- Mo2C (Pbcn): MS2 cell volume per atom 12.3 Å³/atom
- NaB3O5 (P21/c, monoclinic): r2SCAN+rVV10 cell volume per atom 10.8 Å³/atom [experiment: volume = 11.12 Å³/atom (diffraction)]
- Y3Sc2Al3O12 garnet: vdW-DF2 cell volume per atom 12.4 Å³/atom [experiment: volume = 11.55 Å³/atom (diffraction)]
- Cu2MnAl Heusler alloy: B3LYP cell volume per atom 13.7 Å³/atom [experiment: volume = 13.17 Å³/atom (diffraction)]
- lutetium nickel carbide LuNiC2 (Amm2, orthorhombic): optB88-vdW cell volume per atom 11.6 Å³/atom
- C15 ScIr2 (Fd-3m): PET-OMATPES (a learned potential that was trained on r2SCAN), at its own relaxed structure and not DFT's cell volume per atom 16.7 Å³/atom [experiment: volume = 16.53 Å³/atom (diffraction)]
- Bi2ZnB2O7 (Pba2): r2SCAN meta-GGA cell volume per atom 12.2 Å³/atom [experiment: volume = 12.13 Å³/atom (293 K, diffraction)]
- B3 BeS: HSE06+D3 cell volume per atom 13.8 Å³/atom